DFT results

Formula, Symmetry, Case, Functional, V/N [A^3/atom], measured
Zn4P2IBr, "P3m1, no. 156", periodic 2/2 multilayer, PET-OMat-S+D3(BJ) (machine-learned potential), 24.3, -
cubic LaAlO3, Pm-3m, -, GGA-PBEsol, 10.7, volume = 11.08 Å³/atom (diffraction)
CdZnSeS, "P-4m2, no. 115", periodic 4/4 multilayer, GGA-PBE, 24.7, -
ZrScRu6C2, "P4/mmm, no. 123", periodic 1/1 multilayer, SevenNet-0 (machine-learned potential), 13.7, -
ordered Mo0.5W0.5O3, "Pmm2, no. 25", periodic 3/3 multilayer, GGA-PBE, 14.5, -
CoNiTa4, P4/mmm, 1 + 1 superlattice, GGA-PBEsol, 16.9, -
ordered Cs0.5Rb0.5Br, "P4/mmm, no. 123", periodic 1/1 multilayer, PET-MAD-S 1.6+D3(BJ) (machine-learned potential), 36.7, -
cubic perovskite LaTiO3, -, -, GGA-PBE, 12.4, volume = 12.05 Å³/atom (diffraction)